Calculated properties

[r2SCAN+rVV10] Na4Ca2N [P-3m1]: volume per atom = 30.6 Å3/atom
[r2SCAN+rVV10] CdSn2O5 [Cmcm, orthorhombic]: volume per atom = 13.9 Å3/atom
[r²SCAN] Al2WSi2O3N4 [P3m1]: volume per atom = 10.3 Å3/atom
[r2SCAN+U] Cu2TaNb3O11 [P-1, triclinic]: volume per atom = 12.4 Å3/atom
[r2SCAN+rVV10] VW2Se2S2 [P-1, triclinic]: volume per atom = 17.7 Å3/atom
[r2SCAN+rVV10] AlSi4C4N [Pmn21]: volume per atom = 10.3 Å3/atom
[r2SCAN+U] Ac2Cu2O5 [Pbam, orthorhombic]: volume per atom = 13.5 Å3/atom
[r²SCAN] Gd4Ti3O12 [P-1, triclinic]: volume per atom = 11.5 Å3/atom
[r2SCAN+U] NaGdFe2Ti4O12 [P42mc]: volume per atom = 10.7 Å3/atom
[r2SCAN+rVV10] LiHf4S7 [R3m, rhombohedral]: volume per atom = 19.7 Å3/atom
[r2SCAN+rVV10] Ca2PbGeTe4 [Cmmm, orthorhombic]: volume per atom = 31.1 Å3/atom
[vdW-DF3-opt2] GeTe2O8 [C2/m]: volume per atom = 12.9 Å3/atom
[r²SCAN] ZnBe2Se3 [Imm2]: volume per atom = 18.9 Å3/atom
[r2SCAN+U] Hg2WO4 [C2/c]: volume per atom = 16.4 Å3/atom
[r²SCAN] Gd2SiB [Amm2, orthorhombic]: volume per atom = 19.7 Å3/atom
[r2SCAN+rVV10] TmAgTe2 [P-3m1, trigonal]: volume per atom = 27.6 Å3/atom
[r²SCAN] Hf2ZrTa4Nb8 [I4/m, tetragonal]: volume per atom = 18.8 Å3/atom
[r²SCAN] K2SnNb3O9 [P3m1, trigonal]: volume per atom = 13.1 Å3/atom
[r2SCAN+rVV10] HgIn2Te3Se [P1]: volume per atom = 33.5 Å3/atom
[r²SCAN] Zn2SnSi2As2Se [P-4m2, tetragonal]: volume per atom = 23.3 Å3/atom
[r²SCAN] AcVO3 [Pm-3m, cubic]: volume per atom = 12.4 Å3/atom
[r2SCAN+rVV10] TaSe5 [Cmcm, orthorhombic]: volume per atom = 24.8 Å3/atom
[r2SCAN+rVV10] MgGaSiAs3 [P2221]: volume per atom = 22.9 Å3/atom
[HSE06+D3] (SF3)(BF4) [Pnma, orthorhombic]: volume per atom = 13.7 Å3/atom; vs expt.: volume = 13.77 Å³/atom (diffraction)
[r²SCAN] K2BiTi2NbO9 [Pmm2, orthorhombic]: volume per atom = 12.8 Å3/atom
[r²SCAN] Sr3Hg2H4 [I4/mmm, tetragonal]: volume per atom = 20.5 Å3/atom
[HSE06+D3] cinnabar CdTe [P3_121, trigonal]: volume per atom = 29.7 Å3/atom; vs expt.: CdTe (F-43m): volume = 34.01 Å³/atom (diffraction)
[r2SCAN+rVV10] SrPbTi2O6 [I4mm, tetragonal]: volume per atom = 12.1 Å3/atom
[r2SCAN+U] Rb6MnInO6 [P2_1, monoclinic]: volume per atom = 21.3 Å3/atom
[r2SCAN+rVV10] SbTe2 [C2/m, monoclinic]: volume per atom = 34.1 Å3/atom
[r²SCAN] Cu2AuPSe4 [I-42m, tetragonal]: volume per atom = 21.6 Å3/atom
[r²SCAN] NaW3O8 [Pmma, orthorhombic]: volume per atom = 11.9 Å3/atom